Calculated properties

Formula & Symmetry & Case & lab value & Method & Remark & Result \\
\hline
HfMgNi$_{4}$ & F$\bar{4}$3m & (001) biaxial strain, ε = -3.6% & - & LDA (VWN) & - & electronic density of states near the Fermi level (within about 0.2 eV) 0.637 states/eV per atom \\
CCoPdY$_{2}$ & P4/mmm & (001) biaxial strain, ε = -1% & - & BEEF-vdW & - & electronic density of states near the Fermi level (within about 0.2 eV) 0.507 states/eV per atom; strain energy per atom 2.970 meV per atom; average in-plane stress (tensile positive) -2.603 GPa \\
BiO$_{4}$Sc & Cmmm & biaxially strained by +1% in the (010) plane, cell otherwise fixed & - & r2SCAN & - & computed energy band gap 0.47 eV \\
Nb$_{6}$Ti$_{7}$ & R$\bar{3}$m & - & - & PBEsol & - & atomic volume 16.8 A^3/atom \\
AgAuNa$_{2}$Te$_{2}$ & Amm2 & - & - & PET-OMat-S (machine-learned potential) & - & maximum phonon frequency at Γ (simulation cell) 155.2 cm^-1; total energy with respect to the P$\bar{6}$m2-ordered phase 2.703 meV per atom \\
Rn & Fm$\bar{3}$m & - & - & LDA & - & hole effective mass m$_{h}$* harmonically averaged over directions 0.758 m₀ \\
Ga$_{2}$O$_{6}$PtSr & R$\bar{3}$ & - & - & PBEsol & without LO-TO splitting & highest-frequency Γ mode without LO–TO splitting 601 cm^-1 \\
TiNiSi-type GePtTi & - & (001) biaxial strain, ε = -1.5% & GePtTi (Pnma): a = 6.371, b = 3.857, c = 7.537 Å (quoted from experiment, on the paper's own axes) & r2SCAN & - & lattice parameter a 6.312 Å; unit-cell parameter b 3.824 Å; unit-cell parameter c 7.617 Å; D$_{calc}$ 11.40 g/cm³; average distance from each atom to its closest neighbor 2.511 Å; minimum distance from Pt to its nearest neighbors 2.448 Å \\
AlF$_{6}$InSr & P312 & - & - & MS2 & doubtful: it includes the strain energy of another functional's geometry & E$_{form}$ -3.18 eV/atom \\
face-centered cubic Pd & - & - & shear modulus 43 GPa (polycrystal, coarse-grained, fully dense), Young's modulus 123 GPa (polycrystal, conventional grain size), C11 227 GPa (cubic, single crystal, 298 K, adiabatic), C12 177.1 GPa (single crystal, 293 K, ultrasonic), C44 72 GPa (cubic, single crystal, 298 K, adiabatic), Poisson's ratio 0.39 (fcc, 298 K, annealed) & GFN1-xTB (tight binding) & - & modulus of rigidity (Hill average) 8.46 GPa; Hill-averaged Young's modulus 24.92 GPa; elastic stiffness constant C$_{11}$ 151.0 GPa; elastic stiffness constant C$_{12}$ 148.4 GPa; elastic stiffness constant C$_{44}$ 22.53 GPa; Poisson's ratio (Voigt–Reuss–Hill average) 0.472 \\
C$_{11}$H$_{17}$NO$_{3}$ & P1 & pressure: 2 GPa & C11H17NO3 (P1) at ambient pressure: volume 8.79 Å³/atom (150 K, diffraction) & BEEF-vdW & - & atomic volume 8.1 A^3/atom \\
N$_{4}$Ti$_{3}$Y & P6$_{3}$/mmc & - & - & BEEF-vdW & - & computed energy band gap 0.00 eV \\
rock-salt OZn & - & +1.5% [001] uniaxial strain & unstrained OZn (phase not stated): band gap 3.37 eV (direct, bulk, approximate) & HSE06 & - & computed energy band gap 2.63 eV \\
CdHgMg$_{2}$SeTe$_{3}$ & Pm & - & - & rSCAN & doubtful: it includes the strain energy of another functional's geometry & E$_{form}$ -0.76 eV/atom \\
CdZrN2 & I41/amd & +1.5% uniaxial strain along [001] & - & r2SCAN & - & atomic volume 13.1 A^3/atom \\
Ag$_{2}$AlSbTe$_{4}$ & C2 & - & - & PBEsol & doubtful: it relaxed to a cell whose proportions differ from the given one's by over 8% & hole effective mass m$_{h}$* harmonically averaged over directions 0.409 m₀ \\
BiSbTi$_{2}$Zr$_{2}$ & I4mm & - & - & SevenNet-0 (machine-learned potential) & - & minimum optical phonon frequency ω$_{min}$ at the Γ point (imaginary modes negative) 67.79 cm^-1 \\
V2SnS4Se2 & P3m1 & - & - & r²SCAN+rVV10 & - & electronic density of states near the Fermi level (within about 0.2 eV) 0.353 states/eV per atom; spin polarisation in the vicinity of the Fermi level 5.23 %; maximum spin magnetic moment on a single atom 1.125 Bohr magnetons \\
Ag$_{8}$Ni & I4/mmm & - & - & HSE12 & - & electronic density of states near the Fermi level (within about 0.2 eV) 0.231 states/eV per atom \\
Ge$_{4}$HfNi$_{4}$Zr$_{2}$ & Immm & +0.5% [100] uniaxial strain & - & HSE06 & - & atomic volume 14.9 A^3/atom \\
GaIn$_{7}$S$_{4}$Se$_{4}$ & P3m1 & pressure: 0.5 GPa & - & r²SCAN+D3(BJ) & - & atomic volume 26.9 A^3/atom \\
Co$_{2}$InY$_{2}$ & P4/mbm & - & - & PET-OMat-S (machine-learned potential) & - & bulk modulus K 77 GPa \\
ZrVS4 & P-3m1 & - & - & r²SCAN+D3(BJ)-ATM & - & atomic volume 20.2 A^3/atom \\
NbS$_{6}$Sn$_{2}$ & C2/m & +1.5% [001] uniaxial strain & - & SOGGA & - & electronic density of states near the Fermi level (within about 0.2 eV) 0.212 states/eV per atom \\